At the PBEsol level, NbMoN2 (space group P-6m2) (at 15 GPa) shows a lattice constant a of 2.851 Å, a lattice constant c of 11.12 Å, a density of 9.200 g/cm³, a mean distance to the nearest neighbour of 2.147 Å, a shortest distance from N to its first shell of neighbours of 2.130 Å and a longest distance from N to its first shell of neighbours of 2.180 Å. At the PBEsol level, Mn2NCl (space group P-4m2, No. 115) shows a volume of 14.2 Å³/atom. At the PET-OMat-S (machine-learned potential) level, HfAl2 (space group Fd-3m, No. 227) shows a lowest optical phonon at the zone centre (negative if imaginary) of 109.5 cm⁻¹. According to r²SCAN, Rb2K2Co3O5 (space group P-1, No. 2) has a largest spin moment on one atom of 2.520 μB. At the rVV10 level, MoReTe4 (space group P-6m2, No. 187) (under 3 GPa pressure) (remark: doubtful: the k-mesh, or the interpolation on it, may be too coarse) shows a density of states at the Fermi level of 0.642 states/eV per atom. At the PBE level, cubic SrTiO3 shows a volume of 12.2 Å³/atom. In the lab, it shows a volume of 11.85 Å³/atom (diffraction). At the GW (G0W0@PBE) level, ZrS2 (space group P-3m1) (-1.5% biaxial strain in the (0001) plane) shows a computed smallest direct gap of 2.291 eV. At the PBE+D3(BJ) level, LaSb2 (space group Cmce, No. 64) shows a volume of 30.1 Å³/atom. At the PBEsol level, Y6ScGaN8 (space group P2/m, No. 10) (biaxially strained by +2.4% in the (001) plane) (remark: doubtful: the gap is so narrow that the bands may be inverted) shows a hole mass (harmonic mean over directions) of 0.367 m_e. At the LDA level, NbMo4 (space group Fmmm) shows a density of states within about 0.2 eV of the Fermi level of 0.547 states/eV per atom. At the PBE level, Cd2ZnS2Se (space group Imm2, No. 44) (biaxially strained by -1.6% in the (010) plane) shows a lattice constant a of 4.046 Å, a lattice constant b of 4.206 Å, a lattice constant c of 17.44 Å, a density of 4.847 g/cm³, a mean distance to the nearest neighbour of 2.482 Å and a shortest distance from Se to its first shell of neighbours of 2.486 Å. According to PBEsol, In2Al3P5 (space group Imm2, No. 44) (biaxially strained by +1% in the (100) plane) has a lowest optical phonon at the zone centre (negative if imaginary) of 61.76 cm⁻¹. At the PBEsol level, defect chalcopyrite CdAl2Se4 (space group I-4) (+1.6% biaxial strain in the (001) plane) shows an energy relative to the unstrained cell of 1.463 meV/atom and a mean in-plane stress, positive in tension of 0.610 GPa. At the PBEsol level, Bi2RuAlO6 (space group Fm-3m) (at 2 GPa) (remark: doubtful) shows a magnetic moment of 0.05 μB/atom. According to PBEsol, HfZrN2 (space group P-3m1) (+0.75% uniaxial strain along [11-20]) has a density of states within about 0.2 eV of the Fermi level of 0.275 states/eV per atom. At the MACE-MPA-0+D3(BJ) (machine-learned potential) level, MgZnO2 (space group R-3m, No. 166) (R-3m-type order, 38% pairs of dissimilar atoms) shows a formation energy of -2.23 eV/atom. At the PBE level, ZrTi3Si4 (space group Cc, No. 9) (biaxially strained by +1.5% in the (001) plane) shows a density of states within about 0.4 eV of the Fermi level of 0.428 states/eV per atom, an energy relative to the unstrained cell of 6.482 meV/atom and a mean in-plane stress, positive in tension of 4.278 GPa. According to PBEsol, Ni2AuSn (space group Fm-3m, No. 225) has an elastic constant C44 of 75.30 GPa and a Poisson's ratio (Hill average) of 0.417. According to PET-MAD-S 1.6 (machine-learned potential), Pb4SnS3Te2 (space group I4mm) (-2% uniaxial strain along [110]) has a volume of 29.5 Å³/atom. At the PBE+D3(BJ) level, Ag7In3 (space group P3m1, No. 156) (uniaxial strain ∥ [0001]: +1.6%) shows a computed band gap of 0.00 eV. At the HSE06@PBE level, BaSrHf2O6 (space group P4/mmm, No. 123) (P4/mmm-type order, 67% pairs of dissimilar atoms) shows a computed band gap of 5.44 eV. According to PBEsol, Li2Cu2NCl (space group Immm, No. 71) (biaxially strained by +0.5% in the (010) plane) has an energy relative to the unstrained cell of 0.151 meV/atom and a mean in-plane stress, positive in tension of 0.304 GPa. At the PBE0@PBE level, In3GaSe2S2 (space group P3m1, No. 156) (biaxially strained by +1.5% in the (0001) plane) shows a computed band gap of 1.20 eV. At the GFN1-xTB (tight binding) level, 4H-SiC (initial symmetry P63mc) shows a computed smallest direct gap of 3.118 eV. Experiment gives SiC (3C, F-43m) a smallest direct gap of 6.0 eV (298 K). At the PBE level, Hf (space group P6/mmm, No. 191) shows a lowest optical phonon at the zone centre (negative if imaginary) of 61.73 cm⁻¹. At the PBE level, chalcopyrite AgGaS2 shows a volume of 22.3 Å³/atom. In the lab, it shows a volume of 21.15 Å³/atom (diffraction). At the PBEsol level, Mg2MnSe3 (space group C2/m, No. 12) (biaxially strained by +2% in the (100) plane) shows a hole mass (harmonic mean over directions) of 0.497 m_e, a largest spin moment on one atom of 4.232 μB, an energy relative to the unstrained cell of 6.375 meV/atom and a mean in-plane stress, positive in tension of 2.562 GPa. At the LDA level, Janus SnSSe (space group P3m1, No. 156) shows a computed smallest direct gap of 0.658 eV. At the PBE level, Ti2AgIn (space group P4mm, No. 99) (uniaxial strain ∥ [100]: -1%) shows a density of states within about 0.2 eV of the Fermi level of 0.947 states/eV per atom and a mean Fermi velocity of 2.706 10⁵ m/s. At the r²SCAN level, Cd2NiGaO5 (space group Ima2, No. 46) shows a magnetic moment of 0.11 μB/atom. At the LDA level, AuMn2FeO4 (space group Pmmm, No. 47) shows a magnetic moment of 1.32 μB/atom. According to PET-MAD-S 1.6 (machine-learned potential), MgCd2HgTe4 (space group Amm2, No. 38) (remark: without LO-TO splitting) has a highest zone-center phonon of 251 cm-1.